C15 ScAl2: theory against experiment

Density. Calculations give 3.08 g/cm³ with PBEsol, 3.009 g/cm³ with PBE, 3.05 g/cm³ with r2SCAN and 3.06 g/cm³ with r2SCAN+rVV10. Experiment gives 3.017 g/cm³ (X-ray density).

Melting point. Calculations give 1762 K with PET-MAD, by thermodynamic integration, by a universal potential and 1639 K with PBEsol. Experiment gives 1693 K.

Superconducting temperature. Calculations give 0 K with r2SCAN. Measurements give 1.02 K (C15 (Cu2Mg type)).

Band gap. Calculations give 0.00 eV with r2SCAN+rVV10, 0.00 eV with SCAN, 0.00 eV with r2SCAN, 0.00 eV with PBE, 0.00 eV with AM05, 0.00 eV with PBE+rVV10L, 0.00 eV with PBEsol+SOC, 0.00 eV with vdW-DF2, 0.00 eV with RPBE, 0.00 eV with PBEsol, 0.00 eV with PW91, 0.00 eV with HSE06, 0.00 eV with vdW-DF-cx and 0.00 eV with LDA. In the lab it is 0 eV (C15 (Cu2Mg type), a metal, no gap).

Lattice constant a. Calculations give 7.556 Å with PBE0, 7.452 Å with LDA, 7.587 Å with PBE, 7.443 Å with HSE06+D3, 7.527 Å with PBEsol, 7.568 Å with optB88-vdW, 7.544 Å with r2SCAN0, 7.565 Å with HSE06, 7.544 Å with r2SCAN+rVV10, 7.539 Å with revTPSS, 7.563 Å with rVV10, 7.447 Å with revPBE+D3, 7.556 Å with r2SCAN and 7.521 Å with HSEsol. In the lab it is 7.579 Å (MgCu2 type), 7.58 Å (Cu2Mg type) and 7.58 Å (powder XRD).

Formation energy. Calculations give -0.531 eV/atom with r2SCAN, -0.488 eV/atom with BEEF-vdW, -0.533 eV/atom with r2SCAN+rVV10, -0.488 eV/atom with BEEF-vdW, with its ensemble's spread, -0.532 eV/atom with LAK, -0.487 eV/atom with PBE, -0.528 eV/atom with PBE0, -0.479 eV/atom with rVV10, -0.49 eV/atom with BLYP, -0.523 eV/atom with HSE06, -0.548 eV/atom with HSE06+D3, -0.493 eV/atom with PBEsol, -0.51 eV/atom with LDA and -0.496 eV/atom with PET-OMat (a learned potential that was trained on PBE), at its own relaxed structure and not DFT's. Measurements give -141.6 kJ/mol, or -0.4892 eV/atom (formation enthalpy, reaction calorimetry).